[r2SCAN meta-GGA] trigonal K2GeF6: density = 3.50 g/cm³, energy above competing phases = -76 meV/atom, cohesive energy = 4.21 eV/atom; vs experiment: density = 3.32 g/cm³
[r2SCAN meta-GGA] ZrNiGa [P-62m]: shear modulus = 83.8 GPa, Young's modulus = 213 GPa
[r²SCAN+U] VMnLi2O4 [Pc]: volume = 11.3 Å³ per atom
[r²SCAN+U] GeVO3 [R-3]: largest atomic moment = 2.17 μB, magnetisation = 0.00 T, lead of parallel spins over the best other order = -224 meV per magnetic atom
[r2SCAN meta-GGA] HgMg2Na3As3 [P4/nmm]: formation energy = -0.61 eV per atom
[HSE06 hybrid DFT] baddeleyite-type TaON: formation energy = -2.03 eV per atom
[the learned potential PET-MAD, at its own relaxed structure and not DFT's] Sc2Be2Li3F13 [P3]: volume in a learned potential, at its own relaxed structure = 12.68 Å³ per atom, formation energy in a learned potential, at its own relaxed structures = -3.673 eV per atom, energy above rivals in a learned potential, at its own relaxed structures = 60 meV per atom
[a learned potential, on a structure that the potential relaxed and DFT didn't] InSc2 [I4/mmm]: volume by a learned potential, on a structure that it relaxed and DFT didn't = 23.93 Å³ per atom, formation energy by a learned potential, on a structure that it relaxed and DFT didn't = -0.334 eV per atom, energy above rivals by a learned potential, on a structure that it relaxed and DFT didn't = 104 meV per atom
[r2SCAN meta-GGA] YLi2RbF6 [C2/m]: formation energy = -3.62 eV per atom
[PBEsol+DMFT at 600 K, paramagnetic] Mn4O7 [R-3]: largest instantaneous local moment along one axis by DMFT = 4.80 μB, paramagnet's largest lasting local moment along one axis by DMFT = 4.8 μB, gap of the paramagnet by DMFT = 2.1 eV
[r2SCAN meta-GGA] Fe6InGaSn2 [R3m]: formation energy = 0.05 eV per atom
[r2SCAN meta-GGA] RhCu3La4O12 [P-1]: density = 7.28 g/cm³, energy above competing phases = 3 meV/atom, cohesive energy = 5.64 eV/atom, states at Fermi level = 0.04 per eV per atom
[r2SCAN meta-GGA] ordered In0.75Ga0.25S [P21/m] (remark: the crystal is unstable): energy to give off solid S = 1.34 eV per S atom
[r2SCAN meta-GGA] Mn3K2S4 [P2/c]: largest atomic moment = 4.08 μB, magnetisation = 0.00 T, lead of parallel spins over the best other order = -314 meV per magnetic atom
[r²SCAN+rVV10] AlAgS2 [R-3m]: magnetic moment = 0.00 μB per atom
[HSE06 hybrid DFT] Lu2RbF7 [Imma]: theoretical least direct gap = 6.91 eV
[r²SCAN+U] MnO2 [Cmcm], element: Li: mean binding energy of Li in the voids = 4.29 eV per atom, mean voltage on filling with Li = 4.29 V, swelling on filling with Li = 12.2 %, Li atoms taken up per formula unit = 0.5, energy above rivals once filled with Li = 73 meV per atom
[r²SCAN+U] NaMnFeF6 [P321]: density = 3.50 g/cm³, energy above competing phases = -9 meV/atom
[r²SCAN+rVV10] tetragonal TlS [I4/mcm]: volume = 25.8 Å³ per atom; vs experiment: volume = 25.76 Å³/atom (diffraction)
[r²SCAN+rVV10] TiSiAs [P4/nmm]: density = 5.35 g/cm³, energy above competing phases = 33 meV/atom, cohesive energy = 4.95 eV/atom, states at Fermi level = 0.35 per eV per atom
[HSE06 hybrid DFT] MgCs3Br5 [I4/mcm]: theoretical band gap = 5.17 eV
[r²SCAN+U] MoK2F5 [P4/mmm]: largest atomic moment = 1.69 μB, magnetisation = 0.00 T, lead of parallel spins over the best other order = -31 meV per magnetic atom
[r2SCAN meta-GGA] Ba2SrZr3O9 [P63/m]: formation energy = -3.52 eV per atom
[HSE06 hybrid DFT] FeB2 [Pnma]: theoretical band gap = 1.18 eV